* ScGaAlN$_{3}$ (space group Imm2): revPBE m$_{h}$* (harmonic average over directions) 0.465 m0
* TaW2N3 (space group P-6m2): AM05 (remark: doubtful: it includes the strain energy of another functional's geometry) formation enthalpy -0.71 eV atom⁻¹
* YOBiS2 (space group P4/nmm): PBE+D3(BJ) formation enthalpy -1.85 eV atom⁻¹
* anatase HfO$_{2}$, -2% biaxial strain in the (001) plane: DFT (PBE) lattice constant a 3.925 angstrom, lattice parameter c 10.86 angstrom, crystallographic density D$_{x}$ 8.359 g/cm³, mean nearest-neighbor separation 2.040 angstrom, d$_{min}$(O–first shell) 2.040 angstrom, distance from oxygen to the furthest atom in its first coordination sphere 2.156 angstrom; vs observed: unstrained HfO2 (tetragonal, P42/nmc): density = 10.01 g/cm³ (theoretical density)
* W$_{2}$SeTe$_{3}$ (space group P3m1), at 4.5 GPa: PBE+D3(BJ) volumetric strain -6.742 %
* GeBi4Te7 (space group P-3m1), at 1 GPa: rev-vdW-DF2 lattice constant a 4.359 angstrom, lattice parameter c 23.69 angstrom, crystallographic density D$_{x}$ 7.675 g/cm³, mean nearest-neighbor separation 3.068 angstrom, d$_{min}$(Ge–first shell) 3.002 angstrom, distance from germanium to the furthest atom in its first coordination sphere 3.002 angstrom; vs observed: GeBi4Te7 (hexagonal, P-3m1) at ambient pressure: a = 4.352, c = 23.925 Å, density = 7.61 g/cm³
* Hf$_{3}$Ta$_{3}$Al$_{6}$C$_{10}$ (space group P3m1), at 10 GPa: r2SCAN meta-GGA lattice constant a 3.246 angstrom, lattice parameter c 26.53 angstrom, crystallographic density D$_{x}$ 9.331 g/cm³, mean nearest-neighbor separation 2.069 angstrom, average Ta-site bond length (6 nearest neighbors) 2.290 angstrom
* Ca2HgSb (space group Fm-3m): DFT (PBEsol) lowest optical phonon frequency at Γ (imaginary shown as negative) 71.48 cm⁻¹
* Ni2InSb (space group Pmn21), +5.4% shear strain between [001] and [010]: DFT (PBEsol) (remark: doubtful: the k-mesh, or the interpolation on it, may be too coarse) DOS within ~0.2 eV of E$_{F}$ 0.393 states/eV per atom
* InGaNSb (space group Pmm2): PBEsol+D3(BJ) DOS within ~0.2 eV of E$_{F}$ 0.276 states/eV per atom, mean magnitude of the group velocity on the Fermi surface 7.679 10⁵ m/s
* BAl$_{3}$N$_{4}$ (space group Pmm2): r2SCAN meta-GGA (remark: without LO-TO splitting) ω$_{max}$(Γ) 914 cm⁻¹
* BaSrRuPbO$_{6}$ (space group I$\bar{4}$): DFT (PBEsol) DOS within ~0.2 eV of E$_{F}$ 0.236 states/eV per atom, spin polarization near the Fermi level 24.53 %, maximum atom-resolved spin moment 1.629 μ_B
* rock-salt CdTe (space group Fm$\bar{3}$m), -2.25% uniaxial strain along [110], other dimensions held: PET-OMat-S (machine-learned potential) strain energy per atom 3.054 meV atom⁻¹, tension-positive uniaxial stress -1.556 GPa
* K2TaNbO6 (space group Pm), +4.5% uniaxial strain along [001]: DFT (PBEsol) calculated electronic band gap 1.69 eV; vs observed: unstrained KTa0.5Nb0.5O3 (alloy): band gap = 3.6 eV
* beta-Fe$_{2}$PO$_{5}$, -0.8% uniaxial strain along [001]: DFT (PBEsol) magnetic moment 0.00 μB per atom
* PtNiGe (space group Pm), -1.6% biaxial strain in the (010) plane: PET-OMat-S (machine-learned potential) strain energy per atom 2.352 meV atom⁻¹, mean biaxial stress (tension positive) -1.755 GPa
* Pb$_{3}$CGe$_{2}$ (space group Cm): PET-MAD-S 1.6 (machine-learned potential) bulk modulus K 51 GPa
* La$_{3}$FeAl$_{2}$O$_{9}$ (space group P4/mmm): DFT (PBEsol) lattice constant a 3.785 angstrom, lattice parameter c 11.41 angstrom, crystallographic density D$_{x}$ 6.808 g/cm³, mean nearest-neighbor separation 2.046 angstrom, d$_{min}$(Fe–first shell) 1.893 angstrom, distance from iron to the furthest atom in its first coordination sphere 1.939 angstrom
* Hf2TiSe6 (space group P-3m1): vdW-DF-cx DOS within ~0.2 eV of E$_{F}$ 0.130 states/eV per atom
* InGaP2 (space group R3m), -2% biaxial strain in the (0001) plane: CHGNet 0.3.0+D3(BJ) (machine-learned potential) cell volume per atom 22.1 Å³ per atom
* InGaO$_{3}$ (space group Cm), -0.8% biaxial strain in the (010) plane: DFT (PBEsol) lattice constant a 12.44 angstrom, b-axis length 3.243 angstrom, lattice parameter c 5.976 angstrom, crystallographic density D$_{x}$ 6.489 g/cm³, mean nearest-neighbor separation 1.937 angstrom, d$_{min}$(In–first shell) 2.000 angstrom
* Si7Ge4Sn3 (space group Cm), +1.2% biaxial strain in the (010) plane: optB88-vdW cell volume per atom 25.0 Å³ per atom
* AuCu$_{3}$Sn$_{4}$ (space group Pmma), -1% biaxial strain in the (001) plane: r2SCAN meta-GGA cell volume per atom 19.7 Å³ per atom
* ZrNiSn half-Heusler, +2% biaxial strain in the (001) plane, other dimensions held: DFT (PBEsol) strain energy per atom 14.27 meV atom⁻¹, mean biaxial stress (tension positive) 5.936 GPa
* NbWO4 (space group Cmmm), +2.25% uniaxial strain along [001]: DFT (PBE) cell volume per atom 11.8 Å³ per atom
* IrCuAl2 (space group Cmmm): DFT-LDA (remark: without LO-TO splitting) ω$_{max}$(Γ) 416 cm⁻¹
* NiSb$_{2}$ (space group Pnnm), +1.6% biaxial strain in the (010) plane: PET-MAD-S 1.6 (machine-learned potential) cell volume per atom 21.6 Å³ per atom; vs observed: unstrained NiSb2 (Pnnm): volume = 20.95 Å³/atom (diffraction)
* VWO$_{5}$ (space group Amm2): DFT (PBEsol) cell volume per atom 12.4 Å³ per atom
* NbW$_{3}$Se$_{8}$ (space group Pmm2), -1% biaxial strain in the (010) plane: PBE+D3(BJ) (remark: doubtful) DOS within ~0.4 eV of E$_{F}$ 0.273 states/eV per atom
* ScN (space group P6$_{3}$/mmc): DFT-LDA cell volume per atom 12.9 Å³ per atom; vs observed: ScN (Fm-3m): volume = 10.94 Å³/atom (diffraction)
* β-La: PET-OMat-S (machine-learned potential) G$_{H}$ 11.11 GPa, Young's modulus (Voigt–Reuss–Hill average) 28.40 GPa, elastic stiffness constant C$_{11}$ 30.52 GPa, elastic stiffness constant C$_{12}$ 16.71 GPa, elastic stiffness constant C$_{44}$ 15.29 GPa; vs observed: C11 = 34.5 GPa (fcc, single crystal, 298 K, metastable fcc phase), C12 = 20.4 GPa (fcc, single crystal, 298 K, metastable fcc phase), C44 = 18 GPa (fcc); La (4-layer polytype, P63/mmc): shear modulus = 14.3 GPa (CRC handbook value); La (α, P63/mmc): Young's modulus = 39.2 GPa
* ScGa2Al3N6 (space group P3m1): r2SCAN meta-GGA m$_{e}$* 1.02 m0